Simulation summary

MgWMn2B4 (Pmmm) | r2SCAN (remark: doubtful) | VRH Poisson's ratio 0.211 | aggregate compressional wave velocity V$_P$ 7.077 km/s
Mo2NiPt (Pmm2) | HSE06 | calculated band-gap energy 0.00 eV
O$_4$SnSr$_2$ (#138), ε_[001] = -0.5%, uniaxial | r2SCAN | 50th-percentile optical transition energy 9.427 eV | E$_{strain}$ 0.211 meV per atom | uniaxial stress (tension positive) -0.800 GPa
monoclinic HfO$_2$, (001) in-plane biaxial strain of -2.25%, no out-of-plane cell relaxation | PBEsol (remark: without LO-TO splitting) | top zone-centre optical mode 815 cm⁻¹; vs experimental value: unstrained HfO2 (P21/c): highest zone-centre phonon 773 cm⁻¹ (Raman scattering)
Sb$_2$SeSr$_4$ (#139) | HSEsol | calculated minimum direct band gap 1.160 eV
MgSSeZn (#6), ε$_{biax}$ = -0.8% in the (001) plane | GW (G0W0@r2SCAN) | calculated minimum direct band gap 3.639 eV
PtSe$_6$SnZr (#156), ε$_{biax}$ = +1% in the (0001) plane | HSE06+D3 | average volume per atom 24.7 Å³/atom
Cd$_3$Se$_4$Sn (#139), ε$_{biax}$ = -3% in the (001) plane | HSE06 | calculated band-gap energy 0.00 eV
CN$_2$OTe$_2$ (#19) | SOGGA | hole effective mass (harmonic mean over directions) 1.577 m_0
CaLu2O4 (Fd-3m) | PBEsol (remark: without LO-TO splitting) | top zone-centre optical mode 578 cm⁻¹
Ag$_2$AlTi (#225), with the lattice vectors of TiCu$_2$Al | PBEsol+DMFT | largest lasting magnetic moment of any d shell in the paramagnetic regime 0.208 Bohr magnetons | largest unscreened (instantaneous) d-shell local moment 1.689 Bohr magnetons | quasi-particle mass in units of the bare band mass 1.198
paratellurite (O$_2$Te), ε$_{biax}$ = +2% in the (001) plane | r2SCAN | hole effective mass (harmonic mean over directions) 2.969 m_0 | 50th-percentile optical transition energy 6.414 eV | E$_{strain}$ 2.648 meV per atom | mean biaxial stress (tension positive) 1.672 GPa
Au4MnTe4 (I-42m) | r2SCAN | average volume per atom 27.6 Å³/atom
InPd$_4$SbSn$_2$ (#139) | r2SCAN+rVV10 | average volume per atom 20.4 Å³/atom
Co$_2$FeNi$_2$Pt (#99) | MACE-MPA-0 (machine-learned potential) | heat of formation 0.00 eV/atom
Zr2V2Si3 (C2/m) | PET-OMAD-S (machine-learned potential) | minimum optical phonon frequency ω$_{min}$ at the Γ point (imaginary modes negative) 115.0 cm⁻¹
Co$_4$Sc$_5$Sn (#123) | r2SCAN (remark: doubtful: it relaxed to a cell whose proportions differ from the given one's by over 8%) | density of states within about 0.2 eV of the Fermi energy 0.321 states/eV per atom | spin polarization around the Fermi energy 28.53 % | Voigt–Reuss–Hill shear modulus 56.76 GPa | modulus of elasticity (Hill average) 141.4 GPa | C11 169.7 GPa | C12 44.58 GPa
La3Fe2N6 (I4/mmm) | r2SCAN | density of states within about 0.4 eV of the Fermi energy 0.347 states/eV per atom | spin polarization around the Fermi energy 11.01 % | maximum spin magnetic moment on a single atom 2.646 Bohr magnetons
CF$_4$ phase II, at 6 gigapascals | HSE06+BSE | lowest direct exciton binding energy 3.391 eV | lowest optically allowed excitonic transition energy 10.31 eV | index of refraction n at a wavelength of 589 nm accounting for electron-hole attraction 1.416
GeNi$_2$ (#129), ε$_{biax}$ = -1% in the (001) plane | r2SCAN | average volume per atom 12.0 Å³/atom
Au$_4$Li$_3$ (#71) | PBEsol | density of states within about 0.2 eV of the Fermi energy 0.245 states/eV per atom | Voigt–Reuss–Hill shear modulus 33.25 GPa | modulus of elasticity (Hill average) 87.84 GPa | VRH Poisson's ratio 0.321 | aggregate compressional wave velocity V$_P$ 3.156 km/s | polycrystalline shear wave velocity 1.621 km/s
Ga$_2$In$_2$SeTe$_5$ (#1) | HSE06 | calculated minimum direct band gap 1.366 eV | hole effective mass (harmonic mean over directions) 0.282 m_0
BaO$_2$Ta (#12) | r2SCAN | heat of formation -1.96 eV/atom
Cu$_2$Se$_2$TeTi (#44), ε$_{biax}$ = +1.5% in the (001) plane | PBEsol | average volume per atom 22.9 Å³/atom
TiSi2O6 (C2), +2.4% uniaxial strain along [010] | LDA (remark: doubtful) | hole effective mass (harmonic mean over directions) 3.712 m_0
CLa$_2$Pb$_2$Ru$_2$ (#12) | PET-OMat-S (machine-learned potential) | average volume per atom 23.3 Å³/atom
AlCdGaPd$_5$ (#107) | HSE06 | calculated band-gap energy 0.00 eV
half-Heusler BiGdPd | PET-OMat-S (machine-learned potential) | average volume per atom 25.9 Å³/atom
CoCrFe$_6$ (#139) | LDA (remark: doubtful) | heat of formation 0.03 eV/atom
TaTi3V6W2 (R-3m), R-3m order with 50% unlike pairs | r2SCAN | mass density 9.006 g/cm^3 | mean nearest-neighbor separation 2.675 Å | length of lattice vector a 5.072 Å | unit cell dimension c 49.56 Å
MoS$_2$Se$_2$Sn (#12) | PBEsol+DMFT | largest lasting magnetic moment of any d shell in the paramagnetic regime 0.397 Bohr magnetons | largest unscreened (instantaneous) d-shell local moment 1.876 Bohr magnetons | quasi-particle mass in units of the bare band mass 1.204
Ba$_2$CaSSe$_3$Sr (#6) | HSE06 | calculated band-gap energy 2.85 eV